Simulation summary

monoclinic Nb₃Ga₃N₈ (Pm, monoclinic) by PET-MAD-S 1.6 (machine-learned potential) => mean atomic volume 13.9 Å3/atom
trigonal calcium nitride hydride (P3̄m1, trigonal), applied [112̄0]–[11̄00] shear of +3% by WC => calculated E_g 1.52 eV
tetragonal Hf₂CaSrO₆ (I4̄2m, tetragonal), using the SrCaTi₂O₆ cell parameters by DFT-HSE06 => calculated lowest direct bandgap 6.104 eV
W2MoO9 (Cmmm), -0.75% biaxial strain in the (001) plane by DFT-PBEsol (remark: doubtful: the gap is so narrow that the bands may be inverted) => directional harmonic mean hole mass ⟨1/m_h*⟩⁻¹ 1.875 m_e
orthorhombic RuHfSi₂ (Pmma, orthorhombic) by SevenNet-l3i5 (machine-learned potential) => minimum optical phonon frequency ω_min at the Γ point (imaginary modes negative) 20.82 cm-1
α-quartz silica, biaxial ε_∥ = -2.4%, (0001) plane by DFT-PBEsol (remark: without LO-TO splitting) => highest Γ-point phonon frequency 1135 cm-1; vs expt.: unstrained SiO2 (P3221): highest zone-centre phonon = 1157 cm⁻¹ (1.5 K, infrared reflectivity fit)
ferroelectric orthorhombic hafnium oxide, uniaxially strained by +2% along [100], zero transverse strain by DFT-PBEsol => minimum optical phonon frequency ω_min at the Γ point (imaginary modes negative) 119.0 cm-1, average electronic part of the relative permittivity 5.065, orientationally averaged refractive index in the long-wavelength limit 2.251; vs expt.: unstrained HfO2 (phase not stated): electronic permittivity = 4 (refractive index squared), refractive index = 1.95 (infrared)
trigonal GaInN₂ (P3m1, trigonal) by PBE0 => calculated E_g 2.11 eV; vs expt.: In0.5Ga0.5N (alloy, wurtzite, P63mc): band gap = 1.75 eV (film, 295 K, optical absorption)
triclinic V₂SrP₄O₁₄ (P1̄, triclinic), +1.5% uniaxial deformation along [010] by DFT-HSE06 => magnetic moment 0.19 μB/atom
monoclinic CoIr₇Hf₄ (C2/m, monoclinic) by PET-OMat-S (machine-learned potential) => bulk modulus B 240 GPa
cubic Nb₃Si (Pm3̄n, cubic), using the Mo₃Si cell parameters by DFT-r2SCAN => VRH Poisson's ratio 0.305, longitudinal acoustic velocity (polycrystalline average) 7.533 km/s, S-wave velocity of the polycrystalline material 3.994 km/s, Debye temperature derived from elastic moduli 544.0 K; vs expt.: unstrained Nb3Si (A15, Pm-3n): Debye temperature = 310 K
AsSb3Se2Te4 (Pm) by HSE06@PBE => calculated E_g 0.44 eV
rhombohedral Al₂GaYO₆ (R3, rhombohedral) by DFT-PBE => ρ 4.957 g/cm3, average nearest-neighbour interatomic distance 1.950 Å
tetragonal copper(I) sulfide, -0.5% uniaxial deformation along [110] by r²SCAN+D3(BJ)-ATM => strain energy E_s 0.087 meV/atom, uniaxial stress σ (positive in tension) -0.380 GPa
trigonal Sn₃Mg₃S₅Se (P3m1, trigonal) by PET-OMAD-S (machine-learned potential) => Voigt–Reuss–Hill shear modulus 33.91 GPa, Young's modulus E in the Hill approximation 86.45 GPa, elastic stiffness coefficient c11 97.45 GPa, elastic stiffness coefficient c12 37.33 GPa, elastic stiffness coefficient c13 49.36 GPa, elastic stiffness coefficient c33 112.7 GPa
orthorhombic zirconia (Pca2₁, orthorhombic) by HSE03 => calculated E_g 5.28 eV; vs expt.: ZrO2 (phase not stated): band gap = 5.8 eV (gate oxide)